First-principles data

Compound  Space group  System  Method  Remark  Result  observed
Hf2CN  P4/mmm, no. 123  -  PBEsol  -  volume per atom 12 A^3/atom  -
Ba2SrAl3Ge3H3  R3  -  PET-OMAD-S (machine-learned potential)  -  E_f -0.5 eV atom⁻¹  -
ordered Sc0.25Ga0.25Al0.5N  P-42m, no. 111  +3.6% biaxial strain in the (001) plane, other dimensions held  PBEsol  -  calculated electronic band gap 2.5 eV  -
In  I4/mmm  +1.5% biaxial strain in the (001) plane, other dimensions held  PET-OMAD-S (machine-learned potential)  doubtful  E_strained − E_unstrained 2.867 meV per atom; average in-plane stress (σxx + σyy)/2 (tensile > 0) 1.143 GPa  -
Al2AsP  P-4m2  4 + 4 superlattice  PBEsol  -  average lattice thermal conductivity at 300 K 35.18 W/m·K; lattice thermal conductivity κ⊥ (normal to c) at 300 K 41.09 W/m·K; c-axis lattice thermal conductivity at 300 K 23.37 W/m·K; isotropic average of the lattice thermal conductivity tensor at 300 K in the absence of isotopic disorder 35.18 W/m·K  -
Ni3Pd  P63/mmc, no. 194  -  PBEsol  -  transverse elastic wave velocity in the polycrystal 2.624 km/s; θD from elastic constants 388.8 K  -
rutile-type silica  -  at 2.5 GPa  PBE  -  calculated smallest valence-to-conduction band gap at the same k-point 5.278 eV  SiO2 (P42/mnm) at ambient pressure: optical gap 8.75 eV (single crystal, 290 K, optical absorption threshold)
B2 MgPd  -  +1% biaxial strain in the (001) plane  r²SCAN  -  DOS near EF (about ±0.2 eV) 0.352 states/eV per atom; free-carrier plasma energy averaged over all directions 7.555 eV; intraband plasma energy for polarisation parallel to the basal plane 8.174 eV; ħω_p,c 6.135 eV; direction-averaged resistivity scaling figure of merit (ρ0λ) 9.047 10⁻¹⁶ Ω m²; ab-plane ρ × λ 7.991 10⁻¹⁶ Ω m²  -
B2SbP  P-4m2, no. 115  -  PBEsol  -  crystal density 4.996 g/cc; average nearest-neighbor distance 2.065 Å; mean nearest-neighbour (NN) distance of phosphorus for a coordination number of 4 2.015 Å; mean nearest-neighbour (NN) distance of antimony for a coordination number of 4 2.217 Å  -
ZnHg3Te4  P-43m  -  PBEsol  -  volume per atom 33 A^3/atom  -
hexagonal close-packed rhenium  -  -  r²SCAN  -  DOS near EF (about ±0.2 eV) 0.743 states/eV per atom; free-carrier plasma energy averaged over all directions 7.616 eV; intraband plasma energy for polarisation parallel to the basal plane 6.949 eV; ħω_p,c 8.800 eV; direction-averaged resistivity scaling figure of merit (ρ0λ) 6.077 10⁻¹⁶ Ω m²; ab-plane ρ × λ 7.273 10⁻¹⁶ Ω m²  -
Cd2ZnGe  F-43m, no. 216  -  BLYP  -  E_f 0.2 eV atom⁻¹  -
YHg  Pm-3m, no. 221  -  PBEsol  without LO-TO splitting  highest phonon wavenumber at q = 0 (without LO–TO splitting) 101 cm-1  -
GaBAs2  P-4m2, no. 115  -2.4% uniaxial strain along [110]  PBEsol  -  a-axis lattice constant 3.621 Å; cell length c 5.394 Å; crystal density 5.411 g/cc; average nearest-neighbor distance 2.203 Å; min. As–1NN distance 2.142 Å; longest As bond length in the first coordination shell 2.385 Å  -
zinc-blende boron phosphide  -  -1.2% biaxial strain in the (001) plane  LDA  -  direction-averaged hole mass mh (harmonic mean) 0.280 mₑ  -
zinc-blende GaP  F-43m  +1% biaxial strain in the (001) plane, other dimensions held  PBE  -  direction-averaged hole mass mh (harmonic mean) 0.205 mₑ  unstrained GaP (zincblende, F-43m): hole mass 0.5 m_e (300 K)
gallium antimonide  -  -3.6% biaxial strain in the (001) plane, other dimensions held  PBEsol  -  E_strained − E_unstrained 30.53 meV per atom; average in-plane stress (σxx + σyy)/2 (tensile > 0) -5.068 GPa  -
ordered BaMo0.5W0.5O4  I-4, no. 82  -  LDA  -  E_f -2.9 eV atom⁻¹  -
hexagonal rhenium diboride  -  at 4 GPa  revPBE  -  DOS near EF (about ±0.2 eV) 0.208 states/eV per atom  -
NaTaN2  R-3m, no. 166  -2.4% biaxial strain in the (11-20) plane, other dimensions held  PET-OMAD-S (machine-learned potential)  -  E_strained − E_unstrained 15.10 meV per atom; average in-plane stress (σxx + σyy)/2 (tensile > 0) -8.919 GPa  -
L10 titanium aluminide  -  at 10 GPa  PBEsol  -  room-temperature resistivity 17 μΩ cm  TiAl (phase not stated) at ambient pressure: resistivity 48.5 μΩ cm (fused sample)
Hf2Au  I4/mmm, no. 139  +1.6% biaxial strain in the (001) plane  LDA  -  DOS near EF (about ±0.2 eV) 0.396 states/eV per atom; Fermi velocity averaged over the Fermi surface 4.514 10⁵ m/s  -
AlBN2  R3m, no. 160  +1% uniaxial strain along [0001]  LDA  -  volume per atom 8 A^3/atom  -
LuRu2Si2  I4/mmm, no. 139  -  PET-OMAD-S (machine-learned potential)  -  volume per atom 16 A^3/atom  volume 16.11 Å³/atom (diffraction)